[PBE] PbCdPF [P4/nmm], neutral Cd-on-Pb antisite, 32-atom cell: calculated maximum gap around the Fermi energy = 0.449 eV, calculated electronic gap between occupied and empty levels = 0.449 eV
[PBE+U] monoclinic LuScTi₂O₇ [C2]: calculated maximum gap around the Fermi energy = 3.940 eV, calculated electronic gap between occupied and empty levels = 3.940 eV
[HSE06+D3(BJ)] HgZnS2 [Cm], neutral S vacancy (site 4 of 6), 36-atom cell: calculated maximum gap around the Fermi energy = 2.078 eV, calculated electronic gap between occupied and empty levels = 2.078 eV
[PBE0@PBE] m-zirconium dioxide, neutral vacant O site (Va_{O}) (4-fold site), 24-atom supercell: calculated maximum gap around the Fermi energy = 3.208 eV, calculated electronic gap between occupied and empty levels = 2.680 eV; vs expt.: undoped ZrO2 (P21/c): band gap 5.5 eV